First-principles data

| Crystal | Symmetry | System | Method | Remark | Result | expt. |
|---|---|---|---|---|---|---|
| chalcopyrite cadmium tin arsenide | - | - | PBE | - | C44 28.25 GPa; isotropic Poisson ratio (VRH) 0.296; polycrystalline longitudinal sound velocity 3.789 km/s; transverse elastic wave velocity in the polycrystal 2.040 km/s; θD from elastic constants 218.8 K | transverse speed of sound 2.06 km/s, Debye temperature 228 K (chalcopyrite, ceramic, calorimetric, heat capacity) |
| B2NP | P-6m2 | - | GFN1-xTB (tight binding) | doubtful: it relaxed to a cell whose proportions differ from the given one's by over 8% | volume per atom 11.7 Å³ per atom | - |
| lead zirconate (PbZrO3) | Cmcm | +0.8% uniaxial strain along [100] | PET-OMat-S (machine-learned potential) | - | ΔE vs. the undeformed cell 0.612 meV/atom; uniaxial stress (+ tensile, − compressive) 1.676 GPa | - |
| 2H-tungsten diselenide | - | +0.5% biaxial strain in the (0001) plane | GFN1-xTB (tight binding) | - | reciprocal of the direction-averaged inverse hole effective mass 0.739 m_e; ΔE vs. the undeformed cell 0.602 meV/atom; ⟨σ∥⟩ (tension positive) 0.993 GPa | WSe2 (1H monolayer, P63/mmc): hole mass 0.42 m_e (monolayer, doped, scanning SET compressibility) |
| SnMg2Se3 | Immm | - | PBEsol | - | electron effective mass m* 0.31 m_e | - |
| SnTiCo | P6_3/mmc | +0.5% biaxial strain in the (10-10) plane | PBE | - | volume per atom 15.8 Å³ per atom | unstrained SnTiCo (F-43m): volume 18.08 Å³/atom (diffraction) |
| PtSe2 | - | sheet | PET-MAD-S 1.6 (machine-learned potential) | - | lowest optical-branch frequency at the BZ center (negative for an imaginary mode) 161.3 cm^-1 | - |
| Al4YTb | P6/mmm | +1.2% biaxial strain in the (11-20) plane | PBEsol | - | length of lattice vector a 4.556 Å; c 7.005 Å; density ρ 4.734 g cm⁻³; average distance from each atom to its closest neighbor 2.787 Å; d_min(Tb–first shell) 3.133 Å; largest Tb–ligand distance in the first coordination shell 3.502 Å | - |